Simulation summary

- Ca4SbBr5 [#12], uniaxial strain ∥ [010]: -1.5%: PBEsol atomic volume 32 A^3/atom
- Mo2O3 [#167], uniaxial strain ∥ [11-20]: -2%: PET-MAD-S 1.6 (machine-learned potential) atomic volume 10 A^3/atom
- Ca2OsBiO6 [#148], (0001) biaxial strain, ε = -1%: r2SCAN atomic volume 14 A^3/atom
- FePt2Co [#47]: r2SCAN atomic volume 14 A^3/atom
- Sc4Mn2Fe2Si3Ge [Pm], -3% biaxial strain in the (010) plane: MACE-MPA-0 (machine-learned potential) (remark: doubtful: it relaxed to a cell whose proportions differ from the given one's by over 8%) atomic volume 15 A^3/atom
- CaTiF6 [#225]: HSE06 atomic volume 18 A^3/atom; vs observed: CaTiF6 (R-3m): volume 16.99 Å³/atom (diffraction)
- TiMn2Al [#123]: WC atomic volume 13 A^3/atom
- V6NiP [P-3]: PET-OMat-S (machine-learned potential) atomic volume 13 A^3/atom
- hcp Si [P63/mmc]: LDA atomic volume 14 A^3/atom; vs observed: Si (Fd-3m): volume 20.02 Å³/atom (diffraction)
- Sn3SeS3Te2 [#156]: rev-vdW-DF2 atomic volume 26 A^3/atom
- BaVCl6 [#148], parallel magnetic moments: PBEsol atomic volume 23 A^3/atom
- MgCd2HgS4 [#121], uniaxial strain ∥ [100]: -0.8%: r2SCAN atomic volume 25 A^3/atom